First-principles data

Formula, Space group, System, Theory, Remark, Theoretical band gap [eV], experiment
Mn₂AuZn, P4/mmm, +2.25% shear strain between [001] and [110], DFT (PBEsol), -, 0.00, -
RbAu₃PI, P3m1, -, HSE06 hybrid DFT, -, 0.66, -
Ru₂PtCuAl₂, P4/mmm, -, r2SCAN meta-GGA, -, 0.00, -
Sn₂CO₂, -, "freestanding sheet, +6% biaxial strain in its plane", r2SCAN meta-GGA, -, 1.13, -
Pb₃ZnS₂Se₂, Cm, -, r2SCAN+rVV10, -, 1.08, -
Sr₂AgGaO₄, P4/mmm, +3% shear strain between [110] and [001], DFT (PBE), -, 1.38, -
In4Al2As5Sb, P1, -, DFT (PBEsol), doubtful: it relaxed to a cell whose proportions differ from the given one's by over 8%, 0.00, -
2H-CuAlO2, P63/mmc, -, GW (G0W0@PBE), -, 3.19, -
ordered Hf₀.₅Zr₀.₅O₂, Cmmm, +2% uniaxial strain along [100], HSE06@PBE, -, 5.53, -
ordered Cd₀.₈₇₅Zn₀.₁₂₅Se, P3m1, -, HSE06@PBE, -, 1.39, -
LaPd2Ge2, I4/mmm, +1% uniaxial strain along [100], DFT (PBE), -, 0.00, "unstrained LaPd2Ge2 (I4/mmm): band gap 0 eV (a metal, no gap)"
ZnCdSSe, Pm, -2% uniaxial strain along [010], HSE06@PBE, -, 1.76, "Cd0.5Zn0.5S0.5Se0.5 (wurtzite, P63mc): band gap 2.43 eV (film, 300 K, optical transmission)"
Li4TaCo3O8, R-3m, -, r2SCANh, -, 0.35, -
Pb2ZrTiO6, P4mm, -1% biaxial strain in the (001) plane, HSE06 hybrid DFT, -, 2.96, -
IrAu₃N, Pm-3m, on the lattice of IrCu3N, DFT (PBE), -, 0.00, -
cadmium telluride, -, -, PBE0@PBE, -, 2.01, band gap 1.49 eV (300 K)
HfTa₃C₄, Pm-3m, at 7.5 GPa, vdW-DF-cx, -, 0.00, -
Cd₄SSeTe₂, Pm, at 1.5 GPa, HSE06 hybrid DFT, -, 1.02, -
Al₂B₂N₃P, Pmm2, at 2 GPa, GW (G0W0@PBE), -, 2.10, -
LiNaO, P4/nmm, -, DFT (PBEsol), -, 3.36, -
Sn2CN4, Aea2, -, PBE0@PBE, -, 3.59, -
α-Ga2O3, R-3c, -1.2% uniaxial strain along [0001], HSE06@PBE, -, 4.00, "unstrained Ga2O3 (α, corundum, R-3c): band gap 5.1 eV"
Al4PSb3, Pmm2, +2% biaxial strain in the (001) plane, DFT (PBE), -, 0.67, -
VMn₃O₈, R-3m, -, PBE+D3(BJ), -, 0.00, -